Sb2O5 [C2/c]; r2SCAN; theoretical band gap: 1.39 eV; vs observed: Sb2O5 (phase not stated): band gap = 3.0 eV (anodic passive film on the metal)
L12 LuPt3 [Pm-3m]; r2SCAN; formation energy: -1.08 eV per atom
c-Si; rev-vdW-DF2; TO phonon at Γ: 506 cm⁻¹; LO phonon at Γ: 506 cm⁻¹; vs observed: zone-centre TO phonon = 521 cm⁻¹ (diamond, 298 K, Raman scattering), zone-centre LO phonon = 63 meV (300 K)
beta-Ti3Au [Pm-3n]; r2SCAN+D4; volume: 16.4 Å³ per atom; vs observed: volume = 16.54 Å³/atom (diffraction)
tetragonal Pb3O4; r2SCAN0; lattice constant a: 8.867 Å; lattice constant c: 6.534 Å; vs observed: a = 8.815, c = 6.565 Å (minium)
InCsTe2 [C2/c], geometry optimized at the r²SCAN+rVV10 level; an optimally tuned hybrid with spin-orbit coupling; theoretical band gap: 2.69 eV; vs observed: InCsTe2 (I4/mcm): band gap = 2.16 eV
inverse spinel NiFe2O4 [Imma]; BEEF-vdW; volume: 10.6 Å³ per atom
chalcopyrite AgGaS2 [I-42d]; HSEsol; lattice constant a: 5.680 Å; lattice constant c: 10.394 Å; vs observed: a = 5.755 Å
CaGeO3 perovskite [Pnma]; revPBE+D3; elastic constant C33: 301 GPa; elastic constant C44: 116 GPa; elastic constant C66: 134 GPa
ZrI3 [Pmmn]; B3LYP (remark: it relaxed far from the starting structure); theoretical band gap: 1.77 eV
wurtzite-derived ZnSiN2; revTPSS; lattice constant a: 5.244 Å; lattice constant b: 6.279 Å; lattice constant c: 5.042 Å; vs observed: a = 5.246, b = 6.28, c = 5.022 Å (powder XRD, on the paper's own axes)
MnCoNiLi3O6 [C2]; optB88-vdW; magnetic moment: 0.08 μB per atom
Ag2PdO2 [Immm]; r2SCAN; lattice constant a: 3.012 Å; lattice constant b: 4.552 Å; lattice constant c: 9.948 Å; vs observed: a = 3.008, b = 4.555, c = 9.898 Å (diffraction, on the paper's own axes)
inverse spinel Fe2CoO4 [Imma]; PBE+U; bulk modulus: 170 GPa; vs observed: Fe2CoO4 (inverse spinel, Fd-3m): bulk modulus = 179.4 GPa (298 K, reciprocal of measured compressibility)
CaB3O3(OH)5·4H2O [P21/c]; vdW-DF-cx (remark: it relaxed far from the starting structure); lattice constant a: 8.208 Å; lattice constant b: 11.526 Å; lattice constant c: 10.909 Å; cell angle β: 113.16 degrees
LiIO3 [P63]; r2SCAN0; volume: 13.1 Å³ per atom; vs observed: volume = 13.44 Å³/atom (diffraction)